r2SCAN meta-GGA predicts that rock-salt hafnium monocarbide [Fm-3m] (applied [001]–[110] shear of +1.12%) has an electronic density of states near the Fermi level (within about 0.2 eV) of 0.121 states/eV per atom, a strain energy of 0.941 meV atom⁻¹ and a shear stress of 2.155 GPa.
DFT (PBE) gives rhombohedral BiAg2InSb2 [R3m] (remark: doubtful) an electronic density of states near the Fermi level (within about 0.2 eV) of 0.287 states/eV per atom.
MACE-MPA-0 (machine-learned potential) predicts that tetragonal tin(IV) selenide [P42/mnm] has a lowest zone-centre optic mode frequency (negative when imaginary) of -52.27 cm-1.
PW91 predicts that tetragonal Nb3W [P4/mmm] (+0.8% isotropic strain within the (100) plane) has a mean atomic volume of 17.7 A^3/atom.
rigid-ion Morse (force field) gives ilmenite-type ZnTiO3 [R-3] (+2.4% biaxial strain in the (11-20) plane, other dimensions held) a strain energy of 12.74 meV atom⁻¹ and an average in-plane normal stress (+ tensile, − compressive) of 7.557 GPa.
r2SCAN meta-GGA gives orthorhombic Hf2ScRbO6 [Amm2] (at a pressure of 7.5 GPa) a maximum first-shell bond length around hafnium of 2.121 angstrom and a volume change of -4.460 %.
DFT (PBEsol) predicts that a nanosheet of platinum ditelluride (remark: without LO-TO splitting) has an ω_max(Γ) of 182 cm-1.
r2SCAN meta-GGA predicts that Hf7CN6 [R-3m] (+1% biaxial strain in the (0001) plane) has a mean atomic volume of 11.8 A^3/atom.
DFT (PBEsol) predicts that a sheet of Mo2S3Se (remark: doubtful) has a conduction band minimum below the vacuum level of 4.24 eV.
r2SCAN meta-GGA gives trigonal Mo3W2NbC6 [P3m1] (ε = +4.5% along [11-20], all other strain components zero) an electronic density of states near the Fermi level (within about 0.4 eV) of 0.283 states/eV per atom, a strain energy of 36.78 meV atom⁻¹ and a uniaxial stress σ (positive in tension) of 23.88 GPa.
DFT (PBE) predicts that tetragonal CdCuS2 [P-4m2] (at a pressure of 4 GPa) has a volume change of -5.342 %.
DFT (PBEsol) predicts that a nanosheet of MoSeTe (remark: doubtful) has an ionisation energy of 5.53 eV.
DFT (PBE) predicts that rhombohedral ZrHf4C4O [R3m] (under uniaxial strain of -0.8% in the [1-100] direction) has a unit cell dimension a of 3.274 angstrom, a unit-cell edge length c of 40.24 angstrom, a mass density of 11.54 g/cm^3, a nearest-neighbor distance averaged over all atoms of 2.274 angstrom, a shortest bond length from Hf to its first coordination sphere of 2.223 angstrom and a maximum first-shell bond length around hafnium of 2.385 angstrom.
r2SCAN meta-GGA gives Au4PbSnP4 [Amm2] (-2.25% biaxial strain in the (001) plane) (remark: doubtful) a total density of states (TDOS) at E_F of 0.308 states/eV per atom.
DFT-LDA gives monoclinic GeSi5N8 [Pm] (applied [010]–[001] shear of +2.25%) an effective mass of electrons of 0.51 m_e.
GLLB-SC gives rhombohedral Ta2LiKO6 [R3] (+2.4% isotropic strain within the (0001) plane) an effective mass of electrons of 0.84 m_e.
MACE-MPA-0 (machine-learned potential) predicts that cubic TlLi3Te3 [Pm-3m] has a formation energy per atom of -0.55 eV/atom.
PET-OMat-S (machine-learned potential) predicts that cubic perovskite lead metastannate [Pm-3m] (remark: without LO-TO splitting) has an ω_max(Γ) of 636 cm-1.
DFT (PBEsol) predicts that eskolaite (chromium(III) oxide) (under uniaxial strain of +1.5% in the [11-20] direction) has a maximum site-projected spin moment of 2.123 Bohr magnetons, a strain energy of 1.194 meV atom⁻¹ and a uniaxial stress σ (positive in tension) of 2.839 GPa. Experimentally, unstrained Cr2O3 (corundum, R-3c) has an ordered moment of 2.8 μB (for Cr, neutron diffraction).
PBE+D3(BJ) predicts that CaSrGe2O6 [P4/mmm] has an incompressibility of 161 GPa.
DFT (PBEsol) predicts that Cs2TiWBr6 [P-3m1] (remark: doubtful) has an electronic density of states near the Fermi level (within about 0.2 eV) of 0.291 states/eV per atom.
RPBE predicts that orthorhombic SnZr4Hf3 [Pmm2] (under uniaxial strain of +3% in the [001] direction) has an electronic density of states near the Fermi level (within about 0.2 eV) of 0.975 states/eV per atom.
DFT (PBEsol) predicts that trigonal SbGa2As3 [P3m1] has a lowest zone-centre optic mode frequency (negative when imaginary) of 12.58 cm-1.
r²SCAN+D3(BJ) gives monoclinic H3TeCCl3 [P21/c] (under uniaxial strain of -1% in the [010] direction) a unit cell dimension a of 10.32 angstrom, a unit-cell parameter b of 6.258 angstrom, a unit-cell edge length c of 10.63 angstrom, a mass density of 2.808 g/cm^3, a nearest-neighbor distance averaged over all atoms of 1.749 angstrom and a shortest bond length from Cl to its first coordination sphere of 2.380 angstrom. Experiment gives H3TeCCl3 (P21/c) a = 10.307 Å (crystal structure determination, on the paper's own axes).
DFT (PBEsol) predicts that orthorhombic lithium metasilicate [Cmc21] has a mean atomic volume of 10.0 A^3/atom. As measured, it has a volume of 9.83 Å³/atom (298 K, diffraction).
DFT (PBE) predicts that trigonal Nb2W [P-3m1] (+1% biaxial (0001) strain at constant perpendicular cell length) has a lowest zone-centre optic mode frequency (negative when imaginary) of 139.5 cm-1.
r2SCAN meta-GGA gives hexagonal Cu3Ru [P-6m2] (remark: doubtful: it includes the strain energy of another functional's geometry) a formation energy per atom of 0.18 eV/atom.
LAK gives monoclinic Sn2Cu5Pd [Pm] (under uniaxial strain of -1% in the [100] direction) an electronic density of states near the Fermi level (within about 0.2 eV) of 0.292 states/eV per atom.
DFT (PBEsol) predicts that tetragonal Ga4InP5 [I-4] (in the unit cell of InGa4As5) has a nearest-neighbor distance averaged over all atoms of 2.467 angstrom and an average nearest-neighbor distance at the 4-coordinate P site of 2.490 angstrom.
MS2 gives GaAlP2 [P3m1] (+1.5% uniaxial strain along [11-20]) a hole conductivity effective mass (directional harmonic mean) of 0.341 m_e, a strain energy of 1.981 meV atom⁻¹ and a uniaxial stress σ (positive in tension) of 2.053 GPa.
DFT (PBEsol) predicts that cubic AlNi2Ti [Fm-3m] has a lowest zone-centre optic mode frequency (negative when imaginary) of 117.6 cm-1.
DFT (PBE) gives tetragonal SnTiBa2O6 [P4mm] (-0.5% isotropic strain within the (001) plane) an effective mass of electrons of 0.53 m_e.